Computed values

When Ba2BiSbO6 [R-3] is calculated with DFT-LDA, the calculated widest gap in the density of states around E_F is 1.804 eV and the calculated E_LUMO − E_HOMO is 1.804 eV.
We ran HSE on La2MoO6 [No. 142] and found that its calculated widest gap in the density of states around E_F is 4.271 eV and its calculated E_LUMO − E_HOMO is 4.271 eV. Experiment gives it an optical gap of 3.65 eV (at an unstated temperature, by reflection spectroscopy, on a powder).
We ran HSE on the neutral I vacancy (next to 6 Sr) in SrCaNI [No. 187] (32 atoms/cell) and found that its calculated widest gap in the density of states around E_F is 1.387 eV and its calculated E_LUMO − E_HOMO is 0.000 eV.
When a neutral Cd vacancy (site 3 of 3) in MgCd5Te6 [R3] (24-atom cell) is calculated with HSE (remark: doubtful: the moment doesn't fit the electron count, so bands are partly filled on this k-mesh), the calculated widest gap in the density of states around E_F is 1.482 eV, the calculated E_LUMO − E_HOMO is 0.000 eV, the net spin magnetisation per cell is 0.750 μ_B and the maximum site-projected spin moment is 0.244 μ_B.
When a substitutional vanadium impurity at the Si site (site 2 of 2) in coesite (silica) (site fraction 1/8) is calculated with EV93 (remark: doubtful), the calculated widest gap in the density of states around E_F is 2.994 eV. Experiment gives undoped SiO2 (amorphous, fused silica) a band gap of 9.0 eV (298 K).
When Bi substituting for Te in 2H-WTe2 [P63/mmc] (1 in 16) is calculated with optB88-vdW, the calculated widest gap in the density of states around E_F is 0.654 eV and the calculated E_LUMO − E_HOMO is 0.000 eV. When WTe2 (1T' monolayer, Pmn21) is measured, the band gap is 0.06 eV (monolayer, film, doped, ARPES).
We ran WC on neutral Ar at an interstitial site in NaSrCuF6 [No. 149] (27 atoms/cell) (remark: doubtful) and found that its calculated widest gap in the density of states around E_F is 4.676 eV and its calculated E_LUMO − E_HOMO is 0.820 eV.
We ran r²SCAN on Ag substituting for In in chalcopyrite CuInS2 [I-42d] (1 in 8) and found that its calculated widest gap in the density of states around E_F is 0.426 eV and its calculated E_LUMO − E_HOMO is 0.000 eV. Experimentally, undoped CuInS2 (chalcopyrite, I-42d) has a band gap of 1.53 eV.
We ran HISS on Ga substituting for Ag in AgAlO2 [Pna21] (12.5% Ga) and found that its calculated widest gap in the density of states around E_F is 2.197 eV and its calculated E_LUMO − E_HOMO is 2.197 eV. In experiments on undoped AgAlO2 (orthorhombic β, Pna21), the band gap is 2.95 eV.
We ran r²SCAN on the neutral Al vacancy (site 1 of 3) in ordered In0.25Ga0.375Al0.375P [No. 6] (32 atoms/cell) and found that its calculated widest gap in the density of states around E_F is 1.337 eV and its calculated E_LUMO − E_HOMO is 0.000 eV.
When Cd2HgS2Te [No. 44] is calculated with HSE, the calculated widest gap in the density of states around E_F is 0.894 eV and the calculated E_LUMO − E_HOMO is 0.894 eV.
We ran HSE on the neutral B vacancy in K2B2Se7 [No. 2] (44 atoms/cell) and found that its calculated widest gap in the density of states around E_F is 1.129 eV, its calculated E_LUMO − E_HOMO is 1.129 eV, its net spin magnetisation per cell is 1 μ_B and its maximum site-projected spin moment is 0.308 μ_B.